monoclinic Sc<sub>4</sub>SbTe<sub>4</sub> in No. 12 by HSE06 → density of states within about 0.2 eV of the Fermi energy 0.256 states/eV per atom
hexagonal Ru<sub>3</sub>Zr<sub>3</sub>Si<sub>2</sub>Ge in No. 190 by PET-OMAD-S (machine-learned potential) → ΔH<sub>f</sub> -0.95 eV per atom
tetragonal Ru<sub>4</sub>VGe<sub>3</sub> in No. 139 by r2SCAN → density of states within about 0.2 eV of the Fermi energy 0.309 states/eV per atom, maximum local spin moment 0.986 μ_B
monoclinic Sn<sub>8</sub>Rh<sub>4</sub>LaCa<sub>3</sub> in No. 8, at a pressure of 2 GPa by r2SCAN → maximum first-shell La–neighbour separation r<sub>max</sub> 3.537 Å, ΔV/V -2.536 %
rhombohedral InLuSe<sub>2</sub> in No. 166 by HSE06 → calculated minimum direct energy gap 2.028 eV, orientationally averaged effective hole mass (harmonic average) 0.210 m_e
trigonal ordered Sn<sub>0.375</sub>Ge<sub>0.3125</sub>Si<sub>0.3125</sub> in No. 156 by PET-OMat-S+D3(BJ) (machine-learned potential) → bulk modulus 45 GPa
trigonal indium monosulfide (InS) in No. 164 by r2SCAN+D3(BJ) → Hill-averaged shear modulus G<sub>H</sub> 16.98 GPa, VRH Young's modulus 42.77 GPa, C11 85.25 GPa, C12 26.47 GPa, C13 12.51 GPa
Sr3CoZnO6 in R-3c, no spin by r2SCAN → mean atomic volume 12.8 Å³/atom [measured: Sr3CoZnO6 (R-3c): volume = 13.04 Å³/atom (295 K, diffraction)]
mixed-valence perovskite AuCsBr3, (001)-plane biaxial strain: -2.4% by r2SCAN → ε<sub>⊥</sub> (normal to the (001) plane) 0.784 %
monoclinic HgCd<sub>5</sub>S<sub>3</sub>Te<sub>3</sub> in No. 8, +1.6% (001) biaxial strain by LDA (remark: doubtful: the gap is so narrow that the bands may be crossed or inverted) → calculated minimum direct energy gap 0.115 eV
tetragonal CoW<sub>6</sub>Ta in No. 123 by PBEsol → C13 221.9 GPa, C33 425.2 GPa, C44 119.0 GPa, maximum local spin moment 1.228 μ_B, Poisson's ratio from the Hill-averaged bulk and shear moduli 0.325, polycrystalline longitudinal sound velocity 4.946 km/s
orthorhombic Al<sub>6</sub>Ta<sub>3</sub>Hf<sub>2</sub> in No. 65 by r2SCAN → ΔH<sub>f</sub> -0.27 eV per atom
tetragonal ZnMg<sub>3</sub>N<sub>2</sub>O in No. 123 by HSE06 → bulk modulus 130 GPa
tetragonal Au<sub>4</sub>Pt<sub>4</sub>Zr in No. 139, [100], [001] shear strain component = +1.5% by PBEsol → density of states within about 0.2 eV of the Fermi energy 0.279 states/eV per atom, strain energy E<sub>s</sub> 0.901 meV atom⁻¹, shear stress σ<sub>s</sub> 1.155 GPa
rhombohedral Ga<sub>6</sub>InSb<sub>7</sub> in No. 160 by HSE06 → calculated energy gap 0.43 eV
tetragonal Ru<sub>3</sub>Mo<sub>2</sub> in No. 139 by PBEsol → mean atomic volume 14.5 Å³/atom
trigonal MoNbSe<sub>4</sub> in No. 164, uniaxial ε_[11-20] = +1.5%, ε<sub>⊥</sub> = 0 by TM → density of states within about 0.4 eV of the Fermi energy 0.396 states/eV per atom
HgF in I4/mmm by rev-vdW-DF2 → calculated minimum direct energy gap 2.453 eV
tetragonal Ga<sub>5</sub>CoSc in No. 123 by r2SCAN → D<sub>calc</sub> 6.816 g/cm^3, mean nearest-neighbour distance 2.545 Å, lattice constant a 4.099 Å, length of lattice vector c 6.560 Å, avg. NN distance at the Sc site (14 neighbors) 2.931 Å
Na2MgSiS4 in I-42m, on the lattice of Na2MgGeS4 by TASK → calculated minimum direct energy gap 4.933 eV
tetragonal NaK<sub>2</sub>GeOF<sub>5</sub> in No. 107, +1.5% (110) biaxial strain by PBEsol → m<sub>e</sub>* 0.57 m_e
trigonal MoHfSnS<sub>6</sub> in No. 156, at a pressure of 2 GPa by HSE06 → density of states within about 0.2 eV of the Fermi energy 0.146 states/eV per atom
hexagonal GaSc<sub>4</sub>C<sub>2</sub>Sb in No. 187 by PET-OMat-S (machine-learned potential) (remark: without LO-TO splitting) → highest phonon wavenumber at q = 0 (without LO–TO splitting) 525 1/cm
cubic TlPd<sub>7</sub> in No. 225 by HSE06 → minimum optical phonon frequency ω<sub>min</sub> at the Γ point (imaginary modes negative) 77.65 1/cm